DFT results

- RbKBr2 (space group Fm-3m): revPBE0 volume 36 Å3/atom
- tetragonal CrRh₄CuGa₂ (space group No. 123): DFT-HSE06 E_form -0.6 eV per atom
- Zr2SnSe3Te3 (space group P3m1): DFT (LDA) E_form -0.9 eV per atom
- anti-CdI2-type dititanium oxide, ε = +2% along [11̄00], all other strain components zero: DFT-HSE06 DOS within ~0.2 eV of E_F 0.251 states/eV per atom, mean Fermi velocity ⟨v_F⟩ 5.265 10⁵ m/s, elastic strain energy 5.427 meV atom⁻¹, uniaxial stress (+ tensile, − compressive) 7.139 GPa
- NbIrAgPt (space group Pmmm): DFT-r2SCAN calculated E_g 0.0 eV
- trigonal Sn₆SSe₄Te (space group No. 156): PET-OMat-S (machine-learned potential) E_form -0.4 eV per atom
- orthorhombic Sc₃GaSi₂ (space group No. 71): r2SCAN+D3(BJ)-ATM volume 18 Å3/atom
- cubic Fr₂TlInI₆ (space group No. 225): r2SCAN+SOC E_form -1.2 eV per atom
- tetragonal MgPt₂In (space group No. 123): DFT-PBEsol Θ_D (elastic) 282.4 K
- BN (space group F-43m), +3.6% uniaxial strain along [001]: DFT-HSE06 calculated direct band gap 10.27 eV, elastic strain energy 18.05 meV atom⁻¹, uniaxial stress (+ tensile, − compressive) 27.83 GPa; vs observed: BN (hexagonal layered, P63/mmc): smallest direct gap = 6.36 eV (film, 300 K, photocurrent excitation spectroscopy)
- InP (space group P42/mnm): DFT-PBEsol Voigt–Reuss–Hill shear modulus 21.18 GPa, Hill-averaged Young's modulus 56.96 GPa, elastic constant C11 75.34 GPa, elastic constant C12 55.92 GPa, elastic constant C13 43.37 GPa; vs observed: InP (F-43m): shear modulus = 34 GPa, Young's modulus = 95 GPa (polycrystal)
- rhombohedral ordered Si₀.₃Ge₀.₇ (space group No. 160): DFT-r2SCAN volume 22 Å3/atom